Calculated properties

compound & space group & method & remark & result & observed \\
\hline
HfTiSe$_4$ & Pc, no. 7 & SevenNet-0 (machine-learned potential) & - & isotropic shear modulus μ (Hill approximation) 22.24 GPa; E$_{VRH}$ 59.79 GPa; Poisson's ratio (Voigt–Reuss–Hill average) 0.344; polycrystalline longitudinal elastic wave velocity v$_l$ 3.799 km/s; aggregate shear-wave velocity V$_S$ 1.853 km/s; Debye temperature (elastic) 217.4 K & - \\
AlSb & F-43m & optB86b-vdW & - & isotropic shear modulus μ (Hill approximation) 28.39 GPa; E$_{VRH}$ 72.01 GPa; elastic stiffness coefficient c$_{11}$ 77.96 GPa; elastic stiffness coefficient c$_{12}$ 38.73 GPa; elastic stiffness coefficient c$_{44}$ 36.37 GPa & shear modulus = 33 GPa (polycrystal, 298 K), Young's modulus = 83 GPa (polycrystal, 298 K), C11 = 89.4 GPa (cubic ZnS structure), C12 = 44.27 GPa (single crystal, 300 K), C44 = 41.5 GPa (single crystal, 298 K, adiabatic) \\
Sn$_2$GeC & Pm, no. 6 & PET-OMat-S (machine-learned potential) & - & isotropic shear modulus μ (Hill approximation) 15.66 GPa; E$_{VRH}$ 41.39 GPa & - \\
ZnGeN2 & P3m1 & CHGNet 0.3.0 (machine-learned potential) & - & isotropic shear modulus μ (Hill approximation) 41.35 GPa; E$_{VRH}$ 110.8 GPa; elastic stiffness coefficient c$_{11}$ 185.3 GPa; elastic stiffness coefficient c$_{12}$ 76.22 GPa; elastic stiffness coefficient c$_{13}$ 74.34 GPa; elastic stiffness coefficient c$_{33}$ 218.1 GPa & - \\
Al & - & DFT (LDA) & doubtful & isotropic shear modulus μ (Hill approximation) 37.91 GPa; Poisson's ratio (Voigt–Reuss–Hill average) 0.305; polycrystalline longitudinal elastic wave velocity v$_l$ 6.862 km/s; aggregate shear-wave velocity V$_S$ 3.631 km/s; Debye temperature (elastic) 483.8 K & shear modulus = 26.5 GPa (isotropic-solid value), Poisson's ratio = 0.34 (face-centered cubic), longitudinal speed of sound = 6.42 km/s (298 K), transverse speed of sound = 3.04 km/s (298 K), Debye temperature = 394 K (fcc) \\
Cu6AlSn & Pmm2 & SevenNet-l3i5 (machine-learned potential) & - & isotropic shear modulus μ (Hill approximation) 29.30 GPa; E$_{VRH}$ 81.51 GPa & - \\
Mg$_2$MnFeO$_6$ & P4/mmm, no. 123 & PET-OMat-S (machine-learned potential) & - & isotropic shear modulus μ (Hill approximation) 68.04 GPa; E$_{VRH}$ 177.5 GPa; elastic stiffness coefficient c$_{11}$ 239.9 GPa; elastic stiffness coefficient c$_{12}$ 114.9 GPa; elastic stiffness coefficient c$_{13}$ 90.74 GPa; elastic stiffness coefficient c$_{33}$ 287.8 GPa & - \\
Lu$_2$InGaSe$_6$ & P$\bar{6}$m2, no. 187 & MACE-MPA-0+D3(BJ) (machine-learned potential) & - & isotropic shear modulus μ (Hill approximation) 12.53 GPa; E$_{VRH}$ 35.18 GPa; elastic stiffness coefficient c$_{11}$ 78.85 GPa; elastic stiffness coefficient c$_{12}$ 67.64 GPa; elastic stiffness coefficient c$_{13}$ 47.52 GPa; elastic stiffness coefficient c$_{33}$ 72.69 GPa & - \\
In$_2$PAs & P3m1, no. 156 & GFN1-xTB (tight binding) & - & isotropic shear modulus μ (Hill approximation) 18.46 GPa; E$_{VRH}$ 50.21 GPa; elastic stiffness coefficient c$_{11}$ 88.44 GPa; elastic stiffness coefficient c$_{12}$ 47.90 GPa; elastic stiffness coefficient c$_{13}$ 42.65 GPa; elastic stiffness coefficient c$_{33}$ 95.98 GPa & - \\
In4SbAs2P & P-42m & PET-OMAD-S+D3(BJ) (machine-learned potential) & - & isotropic shear modulus μ (Hill approximation) 24.22 GPa; E$_{VRH}$ 63.66 GPa; elastic stiffness coefficient c$_{11}$ 77.59 GPa; elastic stiffness coefficient c$_{12}$ 46.00 GPa; elastic stiffness coefficient c$_{13}$ 47.07 GPa; elastic stiffness coefficient c$_{33}$ 78.75 GPa & - \\
β-tin Ge & I41/amd & PET-OMat-S (machine-learned potential) & - & isotropic shear modulus μ (Hill approximation) 48.31 GPa; E$_{VRH}$ 117.5 GPa; relative total energy (Cmcm phase taken as zero) 174.6 meV atom⁻¹; Poisson's ratio (Voigt–Reuss–Hill average) 0.216; polycrystalline longitudinal elastic wave velocity v$_l$ 4.626 km/s; aggregate shear-wave velocity V$_S$ 2.784 km/s & Ge (Fd-3m): shear modulus = 52 GPa (300 K, sqrt(C44(C11-C12)/2) from single-crystal constants), Young's modulus = 130 GPa, Poisson's ratio = 0.207 (isotropic average of measured elastic constants), longitudinal speed of sound = 5400 m/s (low frequency), transverse speed of sound = 3.26 km/s \\
GaAl$_2$Sb$_3$ & I$\bar{4}$m2, no. 119 & DFT-PBEsol & - & isotropic shear modulus μ (Hill approximation) 29.54 GPa; E$_{VRH}$ 74.75 GPa; elastic stiffness coefficient c$_{11}$ 97.88 GPa; elastic stiffness coefficient c$_{12}$ 22.13 GPa; elastic stiffness coefficient c$_{13}$ 39.43 GPa & - \\
VWSi4 & F222 & MACE-MPA-0 (machine-learned potential) & - & isotropic shear modulus μ (Hill approximation) 163.1 GPa; E$_{VRH}$ 400.6 GPa & - \\
Ag & Fm-3m & PET-OMat-S (machine-learned potential) & - & isotropic shear modulus μ (Hill approximation) 21.82 GPa; E$_{VRH}$ 60.44 GPa; elastic stiffness coefficient c$_{11}$ 102.3 GPa; elastic stiffness coefficient c$_{12}$ 79.93 GPa; elastic stiffness coefficient c$_{44}$ 34.02 GPa & shear modulus = 27 GPa (isotropic), Young's modulus = 82.7 GPa (293 K, isotropic aggregate), C11 = 123 GPa, C12 = 93.7 GPa (single crystal, 300 K, adiabatic), C44 = 45.3 GPa (single crystal, 298 K) \\
NiCu$_7$ & Fm$\bar{3}$m, no. 225 & PET-OMat-S (machine-learned potential) & - & isotropic shear modulus μ (Hill approximation) 55.53 GPa; E$_{VRH}$ 148.5 GPa; elastic stiffness coefficient c$_{11}$ 190.2 GPa; elastic stiffness coefficient c$_{12}$ 133.1 GPa; elastic stiffness coefficient c$_{44}$ 86.44 GPa & - \\
wurtzite AlAs & P6$_3$mc, no. 186 & GFN1-xTB (tight binding) & - & isotropic shear modulus μ (Hill approximation) 27.43 GPa; E$_{VRH}$ 72.43 GPa; elastic stiffness coefficient c$_{11}$ 106.1 GPa; elastic stiffness coefficient c$_{12}$ 54.31 GPa; elastic stiffness coefficient c$_{13}$ 37.64 GPa; elastic stiffness coefficient c$_{33}$ 134.2 GPa & AlAs (F-43m): shear modulus = 42.4 GPa, Young's modulus = 116 GPa \\
alpha-WO$_3$ & P4/nmm, no. 129 & DFT-PBE & - & isotropic shear modulus μ (Hill approximation) 94.68 GPa; E$_{VRH}$ 238.3 GPa; relative total energy (P6/mmm phase taken as zero) -33.35 meV atom⁻¹; Poisson's ratio (Voigt–Reuss–Hill average) 0.258; polycrystalline longitudinal elastic wave velocity v$_l$ 6.557 km/s & - \\
CoCu & Pmmn, no. 59 & EAM (force field) & - & isotropic shear modulus μ (Hill approximation) 60.55 GPa; E$_{VRH}$ 158.1 GPa; Poisson's ratio (Voigt–Reuss–Hill average) 0.305; polycrystalline longitudinal elastic wave velocity v$_l$ 4.936 km/s; aggregate shear-wave velocity V$_S$ 2.613 km/s; Debye temperature (elastic) 385.6 K & - \\
Ti$_3$InN$_4$ & Pm$\bar{3}$m, no. 221 & SevenNet-l3i5 (machine-learned potential) & - & isotropic shear modulus μ (Hill approximation) 116.5 GPa; E$_{VRH}$ 307.0 GPa; elastic stiffness coefficient c$_{11}$ 473.0 GPa; elastic stiffness coefficient c$_{12}$ 183.6 GPa; elastic stiffness coefficient c$_{44}$ 100.8 GPa; Poisson's ratio (Voigt–Reuss–Hill average) 0.317 & - \\
NiCu$_2$Al$_6$ & P$\bar{3}$m1, no. 164 & PET-OMat-S (machine-learned potential) & - & isotropic shear modulus μ (Hill approximation) 39.58 GPa; E$_{VRH}$ 104.4 GPa; elastic stiffness coefficient c$_{11}$ 149.6 GPa; elastic stiffness coefficient c$_{12}$ 70.72 GPa; elastic stiffness coefficient c$_{13}$ 68.21 GPa; elastic stiffness coefficient c$_{33}$ 154.4 GPa & - \\
CoPt$_2$NiSi$_4$ & Pm, no. 6 & SevenNet-0 (machine-learned potential) & - & isotropic shear modulus μ (Hill approximation) 47.87 GPa; E$_{VRH}$ 131.2 GPa & - \\
Sc$_5$Al$_3$N$_8$ & C2/m, no. 12 & PET-OMat-S (machine-learned potential) & - & isotropic shear modulus μ (Hill approximation) 139.9 GPa; E$_{VRH}$ 342.9 GPa; Poisson's ratio (Voigt–Reuss–Hill average) 0.225; polycrystalline longitudinal elastic wave velocity v$_l$ 9.740 km/s; aggregate shear-wave velocity V$_S$ 5.800 km/s; Debye temperature (elastic) 875.1 K & - \\
Sc$_2$InN$_3$ & P$\bar{3}$m1, no. 164 & optB86b-vdW & - & isotropic shear modulus μ (Hill approximation) 122.3 GPa; E$_{VRH}$ 303.9 GPa; elastic stiffness coefficient c$_{11}$ 390.9 GPa; elastic stiffness coefficient c$_{12}$ 108.5 GPa; elastic stiffness coefficient c$_{13}$ 98.16 GPa & - \\
Hf2Zr2C3As & R-3m & PET-MAD-S 1.6 (machine-learned potential) & - & isotropic shear modulus μ (Hill approximation) 130.8 GPa; E$_{VRH}$ 317.4 GPa; elastic stiffness coefficient c$_{11}$ 350.3 GPa; elastic stiffness coefficient c$_{12}$ 84.17 GPa; elastic stiffness coefficient c$_{13}$ 114.5 GPa; elastic stiffness coefficient c$_{33}$ 334.8 GPa & - \\
NiCuGe$_2$ & Pnnm, no. 58 & PET-OMat-S (machine-learned potential) & - & isotropic shear modulus μ (Hill approximation) 27.80 GPa; E$_{VRH}$ 77.37 GPa & - \\
BAs & P$\bar{6}$m2, no. 187 & GFN1-xTB (tight binding) & - & isotropic shear modulus μ (Hill approximation) 36.66 GPa; E$_{VRH}$ 94.34 GPa; elastic stiffness coefficient c$_{11}$ 396.1 GPa; elastic stiffness coefficient c$_{12}$ 154.2 GPa; elastic stiffness coefficient c$_{13}$ 0.23 GPa & BAs (cubic, F-43m): Young's modulus = 388 GPa (single crystal); BAs (zinc blende, F-43m): shear modulus = 128 GPa (single crystal, from measured elastic constants) \\
rock-salt YSb & Fm$\bar{3}$m, no. 225 & PET-OMat-S (machine-learned potential) & - & isotropic shear modulus μ (Hill approximation) 31.30 GPa; E$_{VRH}$ 79.81 GPa; elastic stiffness coefficient c$_{11}$ 138.7 GPa; elastic stiffness coefficient c$_{12}$ 19.32 GPa; elastic stiffness coefficient c$_{44}$ 19.70 GPa & - \\
IrO$_2$ & Pa$\bar{3}$, no. 205 & SevenNet-0 (machine-learned potential) & - & isotropic shear modulus μ (Hill approximation) 97.12 GPa; E$_{VRH}$ 260.9 GPa; elastic stiffness coefficient c$_{11}$ 398.7 GPa; elastic stiffness coefficient c$_{12}$ 216.1 GPa; elastic stiffness coefficient c$_{44}$ 101.2 GPa; Poisson's ratio (Voigt–Reuss–Hill average) 0.343 & - \\
ZrPtS$_4$ & P3m1, no. 156 & MACE-MPA-0+D3(BJ) (machine-learned potential) & - & isotropic shear modulus μ (Hill approximation) 22.53 GPa; E$_{VRH}$ 58.57 GPa; elastic stiffness coefficient c$_{11}$ 152.4 GPa; elastic stiffness coefficient c$_{12}$ 46.73 GPa; elastic stiffness coefficient c$_{13}$ 15.63 GPa; elastic stiffness coefficient c$_{33}$ 51.09 GPa & - \\
GeSnSTe & P4/mmm, no. 123 & PET-OMat-S (machine-learned potential) & - & isotropic shear modulus μ (Hill approximation) 24.69 GPa; E$_{VRH}$ 64.44 GPa; elastic stiffness coefficient c$_{11}$ 85.01 GPa; elastic stiffness coefficient c$_{12}$ 59.62 GPa; elastic stiffness coefficient c$_{13}$ 15.62 GPa; elastic stiffness coefficient c$_{33}$ 143.9 GPa & - \\
TiAgCoAl & Pmmm, no. 47 & PET-OMat-S (machine-learned potential) & - & isotropic shear modulus μ (Hill approximation) 46.17 GPa; E$_{VRH}$ 124.1 GPa; Poisson's ratio (Voigt–Reuss–Hill average) 0.344; polycrystalline longitudinal elastic wave velocity v$_l$ 5.348 km/s; aggregate shear-wave velocity V$_S$ 2.607 km/s; Debye temperature (elastic) 355.4 K & - \\
Ga4Al3As6Bi & I-4m2 & MACE-MPA-0 (machine-learned potential) & - & isotropic shear modulus μ (Hill approximation) 27.13 GPa; E$_{VRH}$ 71.09 GPa; elastic stiffness coefficient c$_{11}$ 104.0 GPa; elastic stiffness coefficient c$_{12}$ 26.86 GPa; elastic stiffness coefficient c$_{13}$ 52.04 GPa; elastic stiffness coefficient c$_{33}$ 93.55 GPa & - \\